Computed values

[mTASK] SrFeCr2O8 in P-3m1: computed band gap = 0.00 eV
[GGA-PBEsol] TaFe₆Cd in P4/mmm, tetragonal, in the TaFe₆Ga lattice: computed band gap = 0.00 eV
[HSE] YbRuO₃ in Pnma, orthorhombic (remark: doubtful): computed band gap = 0.86 eV
[HSE] Li₂RhGa in F4̄3m, cubic, biaxially strained by +2.4% in the (001) plane, cell otherwise fixed: computed band gap = 0.00 eV
[HSE06+D3(BJ)] CdGeO3 in R-3c, at 20 GPa: computed band gap = 3.81 eV
[r²SCAN] ordered MgSe₀.₇₅S₀.₂₅ in P4̄3m, cubic: computed band gap = 3.40 eV
[HSE] ordered AlP₀.₅As₀.₅ in R3m, rhombohedral, (101̄0) in-plane biaxial strain of -2.4%: computed band gap = 1.81 eV
[HSE] Ga₃SbAs₄ in P3m1, trigonal: computed band gap = 0.00 eV
[GAM] C₂₂H₂₄S₂ in P1̄, triclinic: computed band gap = 2.78 eV
[HSE] ZrPt₆Al in P4/mmm, tetragonal: computed band gap = 0.00 eV
[HSE] PtSe2O6F2 in P-3, on the lattice of PtS2O6F2: computed band gap = 0.00 eV
[DFT-LDA] ordered In₀.₁₂₅Ga₀.₈₇₅Te₀.₂₅Se₀.₇₅ in P3m1, trigonal, (0001) in-plane biaxial strain of +2.4% (remark: doubtful: the gap is so narrow that the bands may be crossed or inverted): computed band gap = 0.02 eV
[HISS] TaV8Mo in C2/m: computed band gap = 0.00 eV
[r²SCAN] LaAuGa₆ in P4/mmm, tetragonal, biaxially strained by +3% in the (001) plane, cell otherwise fixed: computed band gap = 0.00 eV
[B3PW91] 4H-tin(IV) sulfide in P6₃mc, hexagonal: computed band gap = 2.51 eV [measured: band gap 2.22 eV (4-layer polytype, optical absorption)]
[evGW0@r2SCAN] La2Zr2O7 in C2/m: computed band gap = 5.99 eV
[r2SCANh] CsAuO in Cmcm, orthorhombic: computed band gap = 2.45 eV
[HSE] Li₁₀SiP₂S₁₂ in P4₂mc, tetragonal: computed band gap = 3.52 eV
[r²SCAN] CoAu₃In₄ in P3̄m1, trigonal: computed band gap = 0.00 eV
[OFR2] Ta₃Cr₅ in Cmmm, orthorhombic, uniaxially strained by -1.5% along [010]: computed band gap = 0.00 eV
[HSE] Pb₃Cd₂Se₂Te₃ in Immm, orthorhombic: computed band gap = 0.68 eV
[HSE] LaIr2 in Fd-3m: computed band gap = 0.00 eV [measured: band gap 0 eV (a metal, no gap)]
[HLE17] VMo₂S₄Te₂ in P3m1, trigonal: computed band gap = 0.00 eV
[GW (G0W0@PBE)] PbGe₃O₈ in C2/m, monoclinic: computed band gap = 1.50 eV
[RS-DDH] C51H33Cl3O4S4 in P1: computed band gap = 4.72 eV
[HSE] MnCoPd2Ni8 in P-1, +2.4% biaxial strain in the (001) plane, other dimensions held: computed band gap = 0.00 eV
[HSE06+D3] C20H14S2 in P21/c: computed band gap = 1.85 eV
[PBE0] TiW₂S₈ in P3̄m1, trigonal: computed band gap = 1.39 eV
[GGA-PBEsol] ordered RbTe₀.₇₅Se₀.₂₅ in Pm, monoclinic: computed band gap = 0.81 eV
[optB88-vdW] Cs₂CrBr₆ in Fm3̄m, cubic, uniaxially strained by +2% along [110]: computed band gap = 0.00 eV
[N12-SX] Cu₂HgSnS₄ in I4̄2m, tetragonal, biaxially strained by -3% in the (001) plane, cell otherwise fixed: computed band gap = 0.94 eV [measured: unstrained Cu2HgSnS4 (I-42m): band gap 0.9 eV (powder, diffuse reflectance)]
[r²SCAN] tantalum phosphide (TaP) in Cmcm, orthorhombic, (001) in-plane biaxial strain of +1%: computed band gap = 0.00 eV [measured: unstrained TaP (I41md): band gap 0 eV (metallic, no gap)]